- NbSi2 in P3212, neutral N interstitial, 27-atom cell: PBE largest displacement of a host atom 0.330 angstrom
- Ga2PBi(11-20) in No. 160, 4.2 Å film: PBE IP 4.92 eV
- MgW in Cmmm, Cd substituting for Mg, under -1% of biaxial strain in the (010) plane, 1 in 18: PBE density of electronic states g(E) within roughly 0.4 eV on either side of the Fermi level 0.548 states/eV per atom
- GeYSbTe4, nanosheet: LDA (remark: doubtful) electron affinity 5.50 eV
- HfO2 in P42/nmc, (100) surface, 14.4 Å film: vdW-DF-cx IP 5.84 eV
- graphite (carbon) in No. 194, nanosheet, 1 layer: HSE03 computed E_gap 0.00 eV [measured: C (P63/mmc): band gap = 0.0 eV (film, 1 layer, electrical transport in field-effect transistors)]
- SnSiO4 in No. 65, Sn-site In (InSn), 1 in 4: r²SCAN lattice parameter a 6.293 angstrom, cell length b 6.491 angstrom, unit-cell parameter c 2.947 angstrom, average distance from the dopant site to its 6 nearest neighbors 2.102 angstrom, ΔV/V (per-atom volumes) 1.510 %
- L12 TiPd3(111), 6.7 Å film: MACE-MPA-0 (machine-learned potential) surface energy per unit area 1.60 J m-2
- HfZrSn2O8 in No. 82: revPBE (remark: doubtful: it includes the strain energy of another functional's geometry) enthalpy of formation -2.31 eV per atom
- SiS2-type beryllium bromide, Br-site Cl (ClBr), 1 in 20: PBE+D3(BJ) lattice parameter a 5.503 angstrom, cell length b 10.43 angstrom, unit-cell parameter c 5.500 angstrom, average distance from the dopant site to its 2 nearest neighbors 2.034 angstrom, ΔV/V (per-atom volumes) -0.728 %
- copper (Cu) in No. 225, (111) facet, 22.7 Å film: PBEsol+D3(BJ) (remark: doubtful: it includes the strain energy of another functional's geometry) surface energy per unit area 2.61 J m-2 [measured: Cu (Fm-3m): mean surface energy = 1.67 J/m² (near melting point)]
- AlCu(11-20) in No. 187, 8.3 Å film: r²SCAN surface energy per unit area 1.24 J m-2
- Ti2SiGe(010) in No. 187, 7.0 Å film: PBEsol work function φ 3.46 eV
- KLiTa2O6 in No. 5: SevenNet-l3i5 (machine-learned potential) enthalpy of formation -2.64 eV per atom
- bismuth selenoiodide (BiSeI) in No. 62, (010) facet, 4.2 Å film: PBE electron affinity 3.96 eV [measured: BiSeI (Pnma): electron affinity = 4.1 eV (film, UPS ionisation energy minus the measured optical gap)]
- Co4HfZrSi4(010) in No. 12, 7.5 Å film: PBE density of electronic states g(E) within roughly 0.2 eV on either side of the Fermi level 1.014 states/eV per atom